At the GGA-PBEsol level, Ag2Au2O4PbSn (C2) (-0.5% biaxial strain in the (001) plane) shows a volume of 16.6 Å³ per atom. According to r²SCAN, CdPb5S5Se (P3m1) has a volume of 26.0 Å³ per atom. According to GGA-PBEsol, Hf3O8Si (I-42m) has a volume of 10.5 Å³ per atom. At the MS-PBEl level, AuPd3W2 (Pmm2) (+1.6% uniaxial strain along [001]) shows a volume of 15.2 Å³ per atom. At the DFT-LDA level, CSi2 (I41/amd) shows a volume of 12.8 Å³ per atom. At the PET-OMAD-S (machine-learned potential) level, NOTa (C2/m) shows a volume of 13.4 Å³ per atom. When it is measured, the volume is 13.51 Å³/atom (diffraction). According to optB88-vdW, lithium metatitanate (Li2TiO3) (Imm2) has a volume of 8.8 Å³ per atom. In experiments on Li2TiO3 (C2/c), the volume is 8.86 Å³/atom (diffraction). At the GFN1-xTB (tight binding) level, α-Ti (P63/mmc) (-1% uniaxial strain along [11-20]) shows a volume of 18.2 Å³ per atom. Experiment gives unstrained Ti (P63/mmc) a volume of 17.66 Å³/atom (diffraction).